crystal & space group & case & functional & remark & result & experiment \\
\hline
Ca2Pd3AgIn4 & P-4m2 & - & TM & doubtful & N(E) within ~0.2 eV of E$_F$ 0.482 states/eV per atom & - \\
TiTaSi & P$\bar{6}$2m & - & DFT-r2SCAN & - & E$_f$ -0.65 eV per atom & - \\
CuMnO2 & R-3m & - & MS0 & doubtful: it includes the strain energy of another functional's geometry & E$_f$ -1.41 eV per atom & - \\
Al$_3$Co$_4$Cr & P4/mmm & - & LDA+SOC & - & N(E) within ~0.2 eV of E$_F$ 0.706 states/eV per atom; highest spin magnetic moment among all atomic sites 1.437 Bohr magnetons; largest magnitude of the atomic orbital moment μ$_L$ 0.022 Bohr magnetons & - \\
C$_{12}$H$_4$Br$_4$Se$_2$S$_4$ & P$\bar{1}$ & - & DFT-HSE06 & - & theoretical E$_g$ (direct) 0.306 eV & - \\
Ru$_5$ZrSi$_4$ & P4/mmm & - & DFT-HSE06 & - & theoretical band gap E$_g$ 0.00 eV & - \\
AgYTeSe & P2/m & - & DFT-HSE06 & - & theoretical E$_g$ (direct) 1.432 eV & - \\
Mo$_3$Se$_2$S$_2$Te$_2$ & Cm & at 1.5 GPa & Hartree-Fock & - & theoretical band gap E$_g$ 4.94 eV & - \\
Al3NbMo4 & P4/mmm & -0.5% biaxial strain in the (100) plane & DFT-PBEsol & - & mean atomic volume 15.4 Å³/atom & - \\
Sn2MgO3 & Pmn21 & - & r2SCAN+D3(BJ) & - & cell parameter a 3.324 Å; length of lattice vector b 4.714 Å; unit-cell edge length c 14.14 Å; density ρ 4.642 g/cm^3; average nearest-neighbor distance ⟨d$_{NN}$⟩ 1.989 Å & - \\
IrTiGe & P$\bar{6}$2m & - & DFT-HSE06 & - & isotropic aggregate V$_S$ 2.949 km/s; Debye characteristic temperature from elastic data 397.3 K & IrTiGe (Pnma): Debye temperature 399 K (polycrystal, calorimetric, T^3 term of low-temperature specific heat) \\
Zn$_3$Cr & I4/mmm & spins alternating (110) planes & MS0 & - & N(E) within ~0.4 eV of E$_F$ 0.456 states/eV per atom; highest spin magnetic moment among all atomic sites 3.347 Bohr magnetons & - \\
Nb$_4$P$_5$ & I4/m & - & DFT-r2SCAN & - & E$_f$ -0.70 eV per atom & - \\
MnK$_2$CsSe$_4$ & I$\bar{4}$2m & spins parallel & DFT-PBEsol & - & magnetic moment per atom 0.25 μB/atom & - \\
GaAl7P2As6 & Pm & -1% biaxial strain in the (100) plane & TASK & - & CBM effective mass 0.32 mₑ & - \\
NbTiO$_4$ & I$\bar{4}$m2 & - & DFT-r2SCAN & - & E$_f$ -3.07 eV per atom & - \\
C$_{12}$H$_8$N$_2$Te$_4$ & P$\bar{1}$ & +2% biaxial strain in the (001) plane & DFT (LDA) & - & theoretical band gap E$_g$ 0.00 eV & - \\
CB$_4$Cl$_6$O & R3m & +4.5% shear strain between [11-20] and [0001] & PBEsol+D3(BJ) & - & theoretical E$_g$ (direct) 4.072 eV & - \\
C$_7$H$_5$NO$_5$ & P$\bar{1}$ & +1.5% biaxial strain in the (001) plane, other dimensions held & r2SCANh & - & theoretical band gap E$_g$ 3.54 eV & - \\
RbO4Cl & P42/nmc & - & MACE-MPA-0 (machine-learned potential) & - & min. optical phonon freq. at Γ (imag. as negative) -42.56 cm-1 & - \\
β-berlinite (aluminum phosphate) & - & -1% biaxial strain in the (0001) plane & HSE06@PBE & - & theoretical band gap E$_g$ 7.48 eV & unstrained AlPO4 (phase not stated): optical gap 8.1 eV \\
ZnAu & P2$_1$/m & - & HISS & - & theoretical band gap E$_g$ 0.00 eV & ZnAu (CsCl type, Pm-3m): band gap 0 eV (a metal, no gap) \\
AlPt$_2$Pd$_2$ & I4/mmm & +3% uniaxial strain along [100] & DFT-r2SCAN & - & unit-cell edge length c 17.95 Å; density ρ 14.15 g/cm^3; average nearest-neighbor distance ⟨d$_{NN}$⟩ 2.641 Å; d$_{min}$(Pd–first shell) 2.553 Å; maximum first-shell bond length around palladium 2.917 Å; average strain perpendicular to the loading direction -1.183 % & - \\
AlPt$_2$Mn & Cmmm & +1% biaxial strain in the (010) plane & rVV10 & not the ground state & mean in-plane stress (negative in compression) 1.728 GPa & - \\
Mo$_2$Ba$_6$N$_6$O & R$\bar{3}$ & - & DFT-HSE06 & - & CBM effective mass 1.30 mₑ & - \\
Nb5CN4 & R-3m & - & SevenNet-0 (machine-learned potential) & - & min. optical phonon freq. at Γ (imag. as negative) 50.63 cm-1 & - \\
PdCoFeMn & I$\bar{4}$m2 & - & DFT-PBEsol & not the ground state; without LO-TO splitting & maximum zone-center phonon frequency (no LO-TO splitting) 284 cm-1 & - \\
Zn$_6$AgV & P4/mmm & - & PET-MAD-S 1.6 (machine-learned potential) & doubtful: it relaxed to a cell whose proportions differ from the given one's by over 8%; without LO-TO splitting & maximum zone-center phonon frequency (no LO-TO splitting) 256 cm-1 & - \\
ZnPdC$_4$N$_4$ & P4$_2$/mcm & at 3 GPa & DFT-r2SCAN & - & CBM effective mass 1.31 mₑ & - \\
Mg4MnSe4Te & I-4 & - & DFT-PBEsol & - & bulk modulus B$_0$ 46 GPa & - \\
SrHOI & C2/m & - & PBEsol+D3(BJ) & doubtful: it includes the strain energy of another functional's geometry & E$_f$ -2.08 eV per atom & - \\
CdK$_2$SiTe$_4$ & I$\bar{4}$2m & I-42m order with 33% unlike pairs & PET-MAD-S 1.6 (machine-learned potential) & - & mean atomic volume 32.7 Å³/atom & - \\